DFT results

Q: What does r2SCAN give for K7CuF9 (potassium copper fluoride) (R3m)?
A: The mean atomic volume is 18 A^3/atom.

Task: estimate the r2SCAN result for TiNb4Si3 (titanium niobium silicide) (I4/mcm).
Answer: mean atomic volume 16 A^3/atom

Task: estimate the PBE result for CsSb2F7 (C2/c).
Answer: crystal density 4.14 g/cm^3, E_hull (compound itself excluded from the hull) -7 meV/atom and cohesive energy 3.90 eV atom⁻¹

Task: estimate the r2SCAN result for NaYPt2As2 (sodium yttrium platinum arsenide) (P63/mmc) (spin-unpolarized).
Answer: mean atomic volume 21 A^3/atom

Q: What does r2SCAN give for KMoF4 (Fdd2)?
A: The crystal density is 3.92 g/cm^3, the E_hull (compound itself excluded from the hull) is 96 meV/atom and the cohesive energy is 4.38 eV atom⁻¹.

Q: What does r2SCAN+rVV10 give for metatelluric acid (P21/c)?
A: The net spin moment is 0.0 μB per atom.

Task: estimate the r2SCAN result for Ba2CrRuO6 (barium chromium ruthenium oxide) (P-6m2).
Answer: heat of formation -2.4 eV atom⁻¹

Q: What does r2SCAN give for PdBa2TeO6 (I4/m)?
A: The crystal density is 6.90 g/cm^3, the E_hull (compound itself excluded from the hull) is 41 meV/atom and the cohesive energy is 4.66 eV atom⁻¹.

Q: What does PBE give for intermetallic Ru2TaSn (Fm-3m)?
A: The largest atomic magnetic moment is 0.24 Bohr magnetons, the magnetic polarization J is 0.09 T, the absolute value of the spin polarization at EF is 28 % and the FM stabilisation energy against the most favourable competing order is 0.0 meV per magnetic atom.

Q: What does r2SCAN+rVV10 give for SrPbMnO4 (C2/m)?
A: The heat of formation is -2.2 eV atom⁻¹.

Q: What does r2SCAN+U give for Mn3O4 (I41/amd)?
A: The mean atomic volume is 11 A^3/atom.
Measurements on it find a volume of 11.22 Å³/atom (diffraction).

Task: estimate the mBJ result for calcium metaborate (C2).
Answer: theoretical difference between the lowest direct gap and the fundamental band gap in mBJ 0.08 eV

Q: What does HSE06 give for sodium metasilicate (Cmc21)?
A: The theoretical electronic band gap is 5.8 eV.

Task: estimate the r2SCAN result for Fe(OH)F (Pnma).
Answer: mean atomic volume 10 A^3/atom

Task: estimate the PBE result for intermetallic Ce2Os3Pt (P63/mmc) (spin-unpolarized).
Answer: crystal density 15.45 g/cm^3, cohesive energy 6.96 eV atom⁻¹ and electronic density of states at the Fermi level N(EF) 1.47 per eV per atom

Q: What does r2SCAN+U give for LiMn3O6 (lithium manganese oxide) (C2/m)?
A: The theoretical minimum direct band gap is 1.73 eV.